C4H12Cl4Se2Te (P21/c): calculated and measured properties

Volume: lab: 14.16 Å³/atom (100 K, diffraction) | calculated: r²SCAN+rVV10 14 Å³/atom